At the HSE level, a neutral O vacancy (next to 2 Cd and 4 Mg) in monoclinic MgCdZnO₃ (magnesium cadmium zinc oxide) (P2/m) (24-atom cell) shows a calculated largest energy gap near the Fermi level of 2.167 eV and a calculated HOMO-LUMO energy gap ΔE_HL of 2.167 eV.

At the HSE level, tetragonal Sr₈AuAs₅ (strontium gold arsenide) (I4̄) shows a calculated largest energy gap near the Fermi level of 1.489 eV and a calculated HOMO-LUMO energy gap ΔE_HL of 1.489 eV.

At the GAM level, a S atom occupying an As lattice site (site 3 of 5) in monoclinic Al₃As₅In₃P (Pm) (1 in 10) shows a calculated largest energy gap near the Fermi level of 0.643 eV and a calculated HOMO-LUMO energy gap ΔE_HL of 0.000 eV.

When As2SSe2 (amorphous) is measured, the optical gap is 1.62 eV (298 K, glass; edge at 15% transmission, 0.178 cm thick (absorption about 8 cm-1), optical transmission). According to HSE06+D3(BJ), As2SSe2 (P-1) has a calculated largest energy gap near the Fermi level of 1.020 eV and a calculated HOMO-LUMO energy gap ΔE_HL of 1.020 eV.

At the LDA level, monoclinic Mg₂C₃ (magnesium carbide) (C2/m) shows a calculated largest energy gap near the Fermi level of 1.552 eV and a calculated HOMO-LUMO energy gap ΔE_HL of 1.552 eV.

According to DD-PBE0, orthorhombic La₂SnO₅ (lanthanum tin oxide) (Pbam) has a calculated largest energy gap near the Fermi level of 4.143 eV and a calculated HOMO-LUMO energy gap ΔE_HL of 4.143 eV.

In experiments on undoped O2Te (α, P41212), the optical gap is 3.75 eV. At the HSE level, a Co atom occupying a Te lattice site in α-O₂Te (1 in 8) (remark: doubtful) shows a calculated largest energy gap near the Fermi level of 1.205 eV.

At the HSEsol level, a Zn atom occupying a Cd lattice site (site 3 of 4) in rhombohedral Cd₄MgS₂Te₃ (R3m) (25% Zn) shows a calculated largest energy gap near the Fermi level of 0.703 eV and a calculated HOMO-LUMO energy gap ΔE_HL of 0.703 eV.

In experiments on undoped Cu2O5Sc2Se2Sr3 (I4/mmm), the band gap is 2.9 eV. According to HSE, a S atom occupying a Se lattice site in tetragonal Cu₂O₅Sc₂Se₂Sr₃ (I4/mmm) (1 in 4) has a calculated largest energy gap near the Fermi level of 2.884 eV and a calculated HOMO-LUMO energy gap ΔE_HL of 2.884 eV.

According to HSE, an In atom occupying a Hg lattice site (next to 4 Se) in monoclinic Hg₃SSe₇Zn₅ (Pm) (1 in 6) has a calculated largest energy gap near the Fermi level of 1.169 eV and a calculated HOMO-LUMO energy gap ΔE_HL of 0.000 eV.

At the DD-RSH-CAM+SOC level, a neutral Se vacancy (site 2 of 3) in Ca4MgSe5 (R-3m) (40-atom cell) shows a calculated largest energy gap near the Fermi level of 1.674 eV and a calculated HOMO-LUMO energy gap ΔE_HL of 1.421 eV.

According to B3LYP, orthorhombic InAlS₂ (indium aluminum sulfide) (Pnma) has a calculated largest energy gap near the Fermi level of 2.005 eV and a calculated HOMO-LUMO energy gap ΔE_HL of 2.005 eV.

According to r²SCAN, InAl3AsSb3 (P1) has a calculated largest energy gap near the Fermi level of 0.748 eV and a calculated HOMO-LUMO energy gap ΔE_HL of 0.748 eV.

At the M11 level, Be substituting for Ni in O1-NiO2 (P-3m1) (1 in 9) shows a calculated largest energy gap near the Fermi level of 1.431 eV, a calculated HOMO-LUMO energy gap ΔE_HL of 0.000 eV, a net μ_spin per cell of 2 μB and a maximum site-projected spin moment of 0.355 μB.

Experimentally, undoped O4VY (I41/amd) has a band gap of 3.8 eV. At the GGA-PBEsol level, a H atom occupying an O lattice site in scheelite-type O₄VY (6.25% H) (remark: doubtful) shows a calculated largest energy gap near the Fermi level of 2.626 eV.

At the HSE level, a Cl atom occupying a Se lattice site in orthorhombic Fr₂PdSe₂ (francium palladium selenide) (Immm) (1 in 14) shows a calculated largest energy gap near the Fermi level of 1.115 eV, a calculated HOMO-LUMO energy gap ΔE_HL of 1.115 eV, a net μ_spin per cell of 1 μB and a maximum site-projected spin moment of 0.522 μB.

In experiments on undoped Sr2SnO4 (Cmce), the optical gap is 4.6 eV (roughly, at an unstated temperature, by optical absorption). At the HSE level, a P atom occupying a Sn lattice site in orthorhombic Sr₂SnO₄ (strontium tin oxide) (Cmce) (25% P) shows a calculated largest energy gap near the Fermi level of 3.791 eV and a calculated HOMO-LUMO energy gap ΔE_HL of 0.000 eV.

At the GW (G0W0 from r2SCAN) level, a neutral Zr-on-Hf antisite defect (site 3 of 3) in monoclinic Hf₃ZrO₈ (hafnium zirconium oxide) (Pm) (48-atom cell) shows a calculated largest energy gap near the Fermi level of 4.601 eV and a calculated HOMO-LUMO energy gap ΔE_HL of 4.601 eV.

According to HSE12+SOC, a Zn atom occupying a Hg lattice site (site 1 of 3) in orthorhombic Br₂Hg₅O₄ (Ibam) (1 in 20) has a calculated largest energy gap near the Fermi level of 1.728 eV and a calculated HOMO-LUMO energy gap ΔE_HL of 1.728 eV.

At the BEEF-vdW level, Rb substituting for Sr in scheelite-type SrMoO4 (I41/a) (1 in 4) shows a calculated largest energy gap near the Fermi level of 3.724 eV and a calculated HOMO-LUMO energy gap ΔE_HL of 0.000 eV.

In experiments on undoped LuO4P (I41/amd), the band gap is 8.27 eV (approximate). At the GGA-PBEsol level, a Ba atom occupying a Lu lattice site in scheelite-type LuO₄P (1 in 4) shows a calculated largest energy gap near the Fermi level of 4.883 eV and a calculated HOMO-LUMO energy gap ΔE_HL of 0.033 eV.

At the HSE level, trigonal Cd₄SSe₇Zn₄ (P3m1) shows a calculated largest energy gap near the Fermi level of 1.688 eV and a calculated HOMO-LUMO energy gap ΔE_HL of 1.688 eV.

At the HSE level, trigonal Al₆As₃P₂Sb (P3m1) shows a calculated largest energy gap near the Fermi level of 1.141 eV and a calculated HOMO-LUMO energy gap ΔE_HL of 1.141 eV.

At the LDA level, Br substituting for O in GeO (Pca21) (1 in 16) (remark: doubtful: the moment doesn't fit the electron count, so bands are partly filled on this k-mesh) shows a calculated largest energy gap near the Fermi level of 0.675 eV and a calculated HOMO-LUMO energy gap ΔE_HL of 0.000 eV.

At the optPBE-vdW level, trigonal SrSn₂Se₃ (strontium tin selenide) (P3̄m1) shows a calculated largest energy gap near the Fermi level of 0.574 eV and a calculated HOMO-LUMO energy gap ΔE_HL of 0.574 eV.

According to PBE0, RbSbO2 (C2/c) has a calculated largest energy gap near the Fermi level of 4.014 eV and a calculated HOMO-LUMO energy gap ΔE_HL of 4.014 eV.

At the HSE level, KAuC2 (P4/mmm) shows a calculated largest energy gap near the Fermi level of 2.662 eV and a calculated HOMO-LUMO energy gap ΔE_HL of 2.662 eV.

As measured, undoped AgInO2 (α, delafossite, R-3m) has a band gap of 1.9 eV. According to HSE, an Y atom occupying an In lattice site in 3R-AgInO₂ (1 in 7) has a calculated largest energy gap near the Fermi level of 1.943 eV and a calculated HOMO-LUMO energy gap ΔE_HL of 1.943 eV.

According to MS-B86bl, an Au atom occupying a Mg lattice site in tetragonal Mg₂AgInSe₄ (magnesium silver indium selenide) (I4̄2m) (6.25% Au) has a calculated largest energy gap near the Fermi level of 0.974 eV and a calculated HOMO-LUMO energy gap ΔE_HL of 0.126 eV.

At the HSE level, a neutral Cl vacancy in tetragonal BeCu₂Cl₄ (beryllium copper chloride) (I4̄2m) (35-atom cell) shows a calculated largest energy gap near the Fermi level of 2.998 eV, a calculated HOMO-LUMO energy gap ΔE_HL of 1.074 eV, a net μ_spin per cell of 1 μB and a maximum site-projected spin moment of 0.174 μB.

Measurements on undoped SrO (Fm-3m) find a band gap of 5.7 eV. According to WC, Bi substituting for Sr in rock-salt SrO (Fm-3m) (1 in 16) (remark: doubtful: the moment doesn't fit the electron count, so bands are partly filled on this k-mesh) has a calculated largest energy gap near the Fermi level of 2.953 eV and a calculated HOMO-LUMO energy gap ΔE_HL of 0.000 eV.

According to GGA-PBEsol, a neutral S-on-Pb antisite (site 2 of 3) in Pb3Cd3S5Se (P1) (24-atom cell) has a calculated largest energy gap near the Fermi level of 1.053 eV and a calculated HOMO-LUMO energy gap ΔE_HL of 1.053 eV.